Simulation summary

At the DFT (r2SCAN) level, WMoIrCo₂Cu₃ in Pm shows a ΔEf of 0.2 eV/atom.

At the PET-MAD-S 1.6 (machine-learned potential) level, Hf₂TaNbV₈ in R3m shows a ΔEf of 0.0 eV/atom.

According to DFT-PBEsol, Sc2InGaO6 in R3 (remark: doubtful: it includes the strain energy of another functional's geometry) has a ΔEf of -2.7 eV/atom.

At the DFT (LDA) level, a sheet of 2H-MoTe2 in P63/mmc (1 layer) shows a ΔEf of -0.3 eV/atom.

At the SevenNet-0 (machine-learned potential) level, AgReO₄ in I4₁/a shows a ΔEf of -1.3 eV/atom. In experiments on it, the formation enthalpy is -1.271 eV/atom (evaluated thermochemical data).

At the PET-OMat-S (machine-learned potential) level, an isolated sheet of Hf₃ZrS₄Se₄ in P3m1 (1-layer slab) (remark: doubtful: it includes the strain energy of another functional's geometry) shows a ΔEf of -1.5 eV/atom.

According to DFT-PBEsol, Ag₂Cu₃Al₅ in C2/m has a ΔEf of -0.1 eV/atom.

At the LAK level, an isolated sheet of BiSb₃Se₃Te₃ in Cm (1-layer slab) (remark: doubtful: it includes the strain energy of another functional's geometry) shows a ΔEf of -0.1 eV/atom.